Calculated properties

Compound & Symmetry & System & Method & Remark & Result & expt. \\
\hline
O + Fe system (two neutral atoms in free space) & - & energies in the center-of-mass system, classical scattering by the repulsive branch of the lowest state identified & scalar-relativistic ωB97M-V & not checked against measurements & momentum-transport cross section for collisions at 100 eV 1.94 Å²; momentum-transport cross section for collisions at 300 eV 1.15 Å²; momentum-transport cross section for collisions at 1000 eV 0.585 Å²; momentum-transport cross section for collisions at 3000 eV 0.252 Å² & - \\
amorphous In-Zn oxide (In:Zn = 1:1) & - & Zn atom (bonded to 4 O at 1.93 to 1.98 Å) (the lower in coupling of 2 such), defect-free, quenched sample 3 & r²SCAN & such values missed their lab check; a learned potential made the glass & nuclear quadrupole coupling constant C_Q of ⁶⁷Zn 19.1 MHz; η$_Q$ 0.40 & - \\
initially bare AlN(10-10), after adsorbing 2.2 F per nm² & - & 0.93 nm² cell & r²SCAN+rVV10 & from a provisional projection & average F–Al ICOHP of added F bonded to 1 Al -7.75 eV; ICOBI-derived mean bond order of F–Al bonds formed by added F having 1 Al in the first coordination shell 0.63 & - \\
Si(100)-(2×1), with one H on each dimer atom & - & C atom (in C2H5; bonded to 3 H and C) of reacted C2H4 (turned into C2H5 (with H from the slab, on Si)), coverage 0.85 per nm² & r²SCAN on r²SCAN+rVV10 geometries & other products may be lower & Bader atomic charge q(C) in the electronic ground state 0.08 e; net Bader charge of the core-ionized carbon atom, core-hole charge included -1.11 e; increase in the adsorbate's Bader electron population with the core hole (an overestimate of the charge transfer) 0.20 & - \\
Mo(110) with 0.9 Cl per nm² on its terrace & - & etch step *MoCl3 + *Cl → MoCl4(g) (the Mo is an adatom, and takes Cl from the terrace), 1.12 nm² cell & rev-vdW-DF2//r²SCAN+rVV10 & not checked against measurements; the initial surface has a lower form & reaction energy with the product kept adsorbed in its lowest-energy geometry found 0.18 eV & - \\
Ru(0001) (clean surface) & - & reaction [C2H3O2]* + AlMe3 → Me* + [C2H3O2]AlMe2* (AlMe3 = trimethylaluminium) at a full inhibitor layer of acetic acid (bound by AcOH → C2H3O2* + ½ H2; 7.6 per nm²), cell footprint 1.57 nm², gas pressure set to 10 Pa & transition-state theory on rev-vdW-DF2//r²SCAN+rVV10 & not checked against measurements; a chelated product may be lower; with estimated vibrations & log10 of the back-reaction rate constant in s⁻¹ at 250 °C -4.7 & - \\
amorphous InGaZnO$_4$ surface at a coverage of 6.9 OH per nm² & - & C atom (bonded to 2 F, and to O and Ga of the surface) of intact adsorbed CF2, surface coverage 0.86 nm⁻² & HSE06 ΔSCF on r²SCAN+rVV10 geometries & its lab check passed, but had no case like this; one small patch, and a learned potential made the glass; the surface is metastable, as it has a lower form; a bond of the surface opens & C 1s XPS peak position on a binding-energy scale zeroed at the adsorbate-free surface's vacuum level and calibrated with one measured line 294.45 eV & - \\
reaction Ni(dmap)2(g) + 2 SiH3Cl(g) → NiSi2(s) + CH3N(CH3)CH2C(CH3)O(g) + CH3CHCH2(g) + CH3NCH2(g) + 2 H2(g) + 2 HCl(g) + H2O(g) & - & dmap: 1-dimethylamino-2-propoxide & ωB97M-V with measured sublimation enthalpies and rev-vdW-DF2's formation energy of the solid & this method missed its lab check & enthalpy of reaction at 298 K 1.29 eV & - \\
H$_2$O* + I* → HI* + OH* on Si-terminated TaSi$_2$(10$\bar{1}$2) & - & - & RPBE//rev-vdW-DF2 & the surface itself rearranges & E$_{TS}$ − E$_{IS}$, with the reactants adsorbed separately as the initial state 0.85 eV & - \\
wurtzite Al$_{0.75}$Sc$_{0.25}$N with zirconium substituted on 6.25% of cation sites and a compensating cation-vacancy concentration of 2.08% of cation sites & - & (0001) growth plane, +2% biaxial strain, disorder represented by a single quasi-random Al$_{32}$Sc$_{12}$Zr$_3$N$_{48}$ supercell & r²SCAN+rVV10 & - & mass per unit volume 3.494 g/cc; effective polar phonon frequency perpendicular to c 585 cm^-1; effective polar phonon frequency (∥ c) 422 cm^-1 & - \\
unimolecular decomposition of the free TeHF cation to H + TeF⁺ & - & - & ωB97M-V//ωB97X-D3(BJ) & not checked against measurements & dissociation energy at 0 K 2.62 eV & - \\
HfO$_2$, tetragonal, S.G. P42/nmc, cation sites 3.12% In and 3.12% Ta & - & unstressed, disorder represented by a single Hf$_{30}$InTaO$_{64}$ quasirandom cell & PBEsol & the same calculation in r2SCAN+rVV10 missed its lab check; the tetragonal cell has distorted in this method & ΔE vs. Pca2_1 69.2 meV per formula unit & - \\
densified amorphous SiO2 & - & reaction Si-O + H2O → Si-OH + H-O of one molecule with one Si-O bond, at one 1.65 Å bond picked for a low transition state, with the attacked Si bonded to 4 O, and the leaving O to 2 Si at an angle of 123° to the bond, in the product & r²SCAN+rVV10 & the glass is a bond-switching model & Si(attacked)–O(leaving) distance 2.75 Å; Si–O distance (attacked atom to the molecule's O) 1.62 Å; r(O_mol···H_transferred) 2.75 Å; distance between the leaving O and the transferred H 0.97 Å & - \\
a free-standing (110) film of 16 cation layers cut from monoclinic (P21/c) Hf0.5Zr0.5O2 & - & Hf and Zr in alternate planes, bare & r²SCAN+rVV10 & the same calculation in HSE06 missed its lab check; the k-mesh can miss a band edge & ionisation energy I from bulk E$_v$ at the face with higher E$_{vac}$ 6.24 eV; ionisation energy from the bulk band edge (face with the lower vacuum level) 6.07 eV & - \\
the reaction cyclo[CCCHCHCHCH]* → CHCHCHCHCC* on Si-terminated tetragonal WSi2(112) & - & - & harmonic transition-state theory on r²SCAN+rVV10//rev-vdW-DF2 & the same calculation in rev-vdW-DF2 missed its lab check on barriers; the surface itself rearranges & decadic logarithm of the forward rate coefficient in s⁻¹ at 200 °C -4.1; decadic logarithm of the forward rate coefficient in s⁻¹ at 300 °C -1.1; decadic logarithm of the forward rate coefficient in s⁻¹ at 400 °C 0.9; log10 of the reverse rate constant in s⁻¹ at 300 °C 4.6 & - \\
In-Ga-O in the amorphous phase (In:Ga at. ratio 1:1) & - & Ga atom (with a share of the trapped electrons; neighbours O at 1.86, 1.91 and 1.93 Å; nearest metal Ga at 2.43 Å; 2.97 Å from the defect) at interstitial H (charge -1; as a hydroxyl; nearest metals Ga at 2.4 Å, In at 2.6 Å, Ga at 2.9 Å, Ga at 3.0 Å and Ga at 3.1 Å) & HSE06 on r²SCAN geometries & such values missed their lab check; a learned potential made the glass; metals trap two of the electrons, and in HSE06 such forms are almost never as stable as charge +1; includes a lasting rearrangement of the glass; the sign means little, as η is near 1 & ⁷¹Ga quadrupole coupling constant (C_Q) 17.5 MHz; η$_Q$ 0.95 & - \\
antipolar o-HfO$_2$ (Pbca) with 3.12% Sr cation substitution compensated by 1.56% vacancies on the O sublattice & - & epitaxially strained to the (111) plane of the polar phase at +1% biaxial strain, in its own lowest-energy orientation, single Hf$_{31}$SrO$_{63}$ SQS & r²SCAN+rVV10 & not checked against measurements & min(a$_{pc}$, b$_{pc}$, c$_{pc}$) 5.036 Å; median of the three pseudocubic lattice parameters 5.090 Å; longest pseudocubic lattice parameter 5.261 Å & - \\
4 ML thick MoS$_2$ film stacked as AbA-CaC-AcA-CbC & - & atomic planes listed from the bottom, A/B/C for anions and a/b/c for cations & rev-vdW-DF2 with spin-orbit coupling & not checked against measurements & VBM at Γ relative to the vacuum level above -5.604 eV; contribution of layer 1 from the bottom to the valence band maximum 12 %; contribution of layer 2 from the bottom to the valence band maximum 38 %; contribution of layer 3 from the bottom to the valence band maximum 38 %; contribution of layer 4 from the bottom to the valence band maximum 12 %; CBM at 0.53 of Γ→K vs. vacuum (top surface) -4.626 eV & - \\
beta-Si$_3$N$_4$ & #176 & carbon incorporated on the nitrogen sublattice neighboring boron incorporated on the silicon sublattice, charge 0, on the N site with 3 Si at 1.73 Å, atom: C with 1 B at 1.75 Å, 1 N at 1.87 Å and 2 Si at 1.89 Å, part of the defect & PBEsol ΔSCF on r²SCAN geometries & such values missed their lab check & C 1s core-level binding energy shift relative to substitutional C on the Si site in charge state 0 -4.93 eV & - \\
Re$_3$B & #63 & b > c > a & r²SCAN & - & unit-cell edge length a 2.897 Å; b 9.341 Å; unit cell dimension c 7.280 Å & a = 2.89, b = 9.313, c = 7.258 Å (diffraction, on the paper's own axes) \\
amorphous In-Ga-Zn oxide (In:Ga:Zn = 4:2:3) & - & Ga atom (bonded to 4 O; 2.31 Å from the defect) at interstitial H (charge -1; as a hydroxyl; nearest metals Ga at 2.3 Å, Zn at 2.5 Å, Zn at 2.5 Å, Zn at 2.5 Å and Ga at 2.6 Å) & LAK on r²SCAN geometries & such values missed their lab check; a learned potential made the glass; it may ionize in a larger cell; metals trap two of the electrons, and in HSE06 such forms are almost never as stable as charge +1 & ⁷¹Ga quadrupole coupling constant (C_Q) 22.0 MHz & - \\
the aqueous equilibrium [TeO(OH)5]⁻ + C2H2O4 ⇌ [TeO(C2O4)(OH)3]⁻ + 2 H2O & - & ligand, in any protonation state: oxalate & ωB97M-V/SMD//B3LYP-D4 with 12 explicit outer waters & not checked against measurements, and ωB97M-V/SMD's mean absolute error on binding constants is 1.8 log units & log K value for the reaction at 25 °C 1.8; standard free energy of reaction (ΔG°_r, 25 °C) -10.0 kJ mol⁻¹ & - \\
outdiffusion of atomic oxygen at the aluminum/iridium-terminated IrAl(110) surface & - & 3 O adatoms per cell (5.9 nm⁻²), the most weakly bound one resurfacing from its preferred site at most 2.15 Å deep to its preferred surface site while the rest remain adsorbed & rev-vdW-DF2 & not checked against measurements; metastable, as a structure with another adatom moved lies lower; only for the fall into a nearer minimum, so the whole way out may be far slower; rough, as the saddle is mainly a motion of other atoms; the saddle leads to a state with another adatom moved & pre-exp. factor (300 °C) 6.3e+12 s⁻¹ & - \\
clean (110) surface of GaAs & - & reaction AsH3(g) → AsH2* + H* (dissociative adsorption; AsH2 goes to the Ga atom and H to the As atom) at two top atoms that surface each other across a trough (bare Ga and bare As), 1.35 nm² surface cell & r²SCAN+rVV10 & not checked against measurements & reactant adsorption energy (negative if bound) -0.66 eV; ΔE$_{rxn}$ from the separated reactants to the product -0.45 eV & - \\
atomic C adsorbed on Co(0001) & - & - & rev-vdW-DF2 & - & minimum adsorbate–surface C–Co distance 1.77 Å & - \\
isolated slab of 6 cation layers cleaved from bulk brookite TiO$_2$ parallel to (001) & - & 2 adsorbed HCl per face per 50 Å² surface unit cell, indices based on a 9.2 × 5.4 × 5.1 Å unit cell & PBEsol on r²SCAN+rVV10 geometries & not checked against measurements; these methods wrongly put other TiO2 phases below rutile & ΔE vs. bulk rutile (P42/mnm) + free HCl at 0 K 39.7 meV per cation; relative energy of the corresponding bulk phase (bulk rutile, P42/mnm, taken as zero) -41.9 meV per cation & - \\
AlMe2Cl adsorbed on amorphous Al2O3 with 7.2 OH per nm² & - & molecularly adsorbed at 0.90 per nm² & r²SCAN+rVV10 & not checked against measurements; one small patch, and a learned potential made the glass; the surface is metastable, as it has a lower form; a bond of the surface opens & adsorption energy relative to half a free dimethylaluminum chloride molecule, [AlMe2Cl]2 -1.53 eV & - \\
gaseous IrCp(cod) & - & cod: 1,5-cyclooctadiene & PBE0-D3(BJ) & - & closest Ir-C separation between the central atom and its ligands 2.091 Å; longest Ir-C bond length, centre to ligand 2.273 Å; intrinsic atomic orbital charge on the central Ir 0.82 e; net Bader charge on the Ir center 0.56 e & - \\
Ta_5 cluster adsorbed on W(110) & - & lowest-energy isomer identified, without surface reaction & RPBE & the same calculation in r2SCAN+rVV10 missed its lab check & per-atom dissociation energy of the supported cluster into isolated adatoms 0.46 eV; energy to remove one atom from the cluster as an isolated adatom 0.45 eV; E$_{form}$ per atom (vs. bulk metal) 0.32 eV; E$_b$/n relative to isolated gas-phase atoms (positive = bound) 7.15 eV; fragmentation energy into adsorbed clusters of 3 and 2 atoms 0.87 eV & - \\
gas-phase dissociative electron attachment e⁻ + AlH3(NHMe2) → AlH2(NHMe2)⁻ + H & - & - & B2GP-PLYP-D3(BJ)//ωB97X-D3(BJ) & not checked against measurements & thermochemical threshold at 0 K 3.53 eV & - \\
gas-phase reaction SnEt4 → SnEt3 + Et & - & - & a collision-limit estimate on PBE0-D3(BJ) & not checked against measurements & upper-limit estimate of log10(k$_∞$ / s⁻¹) at T = 200 °C -8.3; upper-limit estimate of log10(k$_∞$ / s⁻¹) at T = 300 °C -3.3; upper-limit estimate of log10(k$_∞$ / s⁻¹) at T = 400 °C 0.2 & - \\
W_2 cluster adsorbed on Rh(111) & - & lowest-energy isomer identified, without surface reaction & r²SCAN+rVV10 & this method missed its lab check; the slab's magnetism may be an artefact & per-atom dissociation energy of the supported cluster into isolated adatoms -0.09 eV; energy to remove one atom from the cluster as an isolated adatom -0.19 eV; E$_{form}$ per atom (vs. bulk metal) 2.08 eV; E$_b$/n relative to isolated gas-phase atoms (positive = bound) 6.28 eV & - \\